Compound & Symmetry & System & measured & Theory & Cell volume per atom [A^3/atom] \\
\hline
tetragonal scheelite bismuth vanadium tetraoxide & - & - & BiVO4 (Pbcn): volume = 13.51 Å³/atom (diffraction) & SG4 & 12.6 \\
Au4Ta & I4/mmm & - & - & DFT (LDA) & 16.7 \\
ZnCd3STe3 & P3m1 & - & - & DFT-r2SCAN & 31.0 \\
PbNbMg2 & C2/m & - & - & DFT (LDA) & 19.6 \\
In2SnGeN4 & I-42m & - & - & DFT-r2SCAN & 15.1 \\
Mg2Cd2STe3 & P3m1 & - & - & DFT-HSE06 & 31.7 \\
Pd2CaAsP3 & Imm2 & (001) in-plane biaxial strain of +1.2% & - & DFT-HSE06 & 20.0 \\
AlCuPtTi & F-43m & - & - & BLYP & 15.2 \\